DFT results

## BaS₂ (barium disulfide) in Immm
r2SCAN results
remark: without LO-TO splitting
highest zone-center phonon: 487 cm⁻¹
lab value: BaS2 (C2/c): highest zone-centre phonon = 474 cm⁻¹ (nanostructure, Raman)

## PbSi₄C₅ in R3m
r2SCAN results
remark: without LO-TO splitting
highest zone-center phonon: 944 cm⁻¹

## Ga₃Al₂P₃N₂ in R3m
r2SCAN results
remark: without LO-TO splitting
highest zone-center phonon: 627 cm⁻¹

## Sr₃InO in Pm3̄m
PBEsol results
remark: without LO-TO splitting
highest zone-center phonon: 220 cm⁻¹

## gamma′-TaCo₃, (111) plane strained biaxially by +2.4%, remaining dimensions unchanged
PBEsol results
remark: without LO-TO splitting
highest zone-center phonon: 249 cm⁻¹

## SrCu2Te2 in I4/mmm, +1.2% uniaxial strain along [100]
BLYP results
remark: without LO-TO splitting
highest zone-center phonon: 123 cm⁻¹

## Ta2WCu in Fm-3m
AM05 results
remark: without LO-TO splitting
highest zone-center phonon: 188 cm⁻¹

## Cs₂SeI₄ in I4/mmm, lattice parameters set to Cs₂TeI₄ values
PBEsol results
remark: without LO-TO splitting
highest zone-center phonon: 151 cm⁻¹

## CsMgBeBr₅ in P1
r2SCAN results
remark: without LO-TO splitting
highest zone-center phonon: 550 cm⁻¹

## Ag₂HgZrS₂TeSe in P1
PBEsol results
remark: without LO-TO splitting
highest zone-center phonon: 355 cm⁻¹

## Zr2As in I4/mmm
PBEsol results
remark: without LO-TO splitting
highest zone-center phonon: 279 cm⁻¹

## CdO (cadmium oxide) in I4/m
PBEsol results
remark: without LO-TO splitting
highest zone-center phonon: 540 cm⁻¹
lab value: CdO (rocksalt, Fm-3m): highest zone-centre phonon = 262 cm⁻¹ (infrared measurements)

## GeSn₂S₆ in R3̄
r²SCAN+D3(BJ) results
remark: without LO-TO splitting
highest zone-center phonon: 363 cm⁻¹

## Zr₂Al in P6₃/mmc, lattice parameters set to Ti₂Al values
HSE06 results
remark: without LO-TO splitting
highest zone-center phonon: 410 cm⁻¹

## LiMgHgBi in F4̄3m
PBEsol results
remark: without LO-TO splitting
highest zone-center phonon: 211 cm⁻¹

## Al₄AsTe₃ in I4/mmm
LDA results
remark: without LO-TO splitting
highest zone-center phonon: 233 cm⁻¹

## RbTlGe₂Cl₆ in R3
PET-OMAD-S (machine-learned potential) results
remark: without LO-TO splitting
highest zone-center phonon: 282 cm⁻¹

## In3AlSb2As2 in C2, at 0.5 GPa
r2SCAN results
remark: without LO-TO splitting
highest zone-center phonon: 336 cm⁻¹

## Ca₃BeN₂O in P4/mmm, lattice parameters set to Sr₃BeN₂O values
r2SCAN results
remark: without LO-TO splitting
highest zone-center phonon: 1085 cm⁻¹

## Zr₂AlC in R3̄m
r2SCAN results
remark: without LO-TO splitting
highest zone-center phonon: 564 cm⁻¹

## Hf₂WIn in P4/mmm
PBEsol results
remark: without LO-TO splitting
highest zone-center phonon: 171 cm⁻¹

## ordered CdS₀.₆Te₀.₄ in I4̄m2
rev-vdW-DF2 results
remark: without LO-TO splitting
highest zone-center phonon: 255 cm⁻¹

## Au2Cd in Immm
PBEsol results
remark: without LO-TO splitting
highest zone-center phonon: 132 cm⁻¹

## InGaS₃ in Cmc2₁, -3% uniaxial deformation along [100]
HSE06+D3(BJ) results
remark: without LO-TO splitting
highest zone-center phonon: 409 cm⁻¹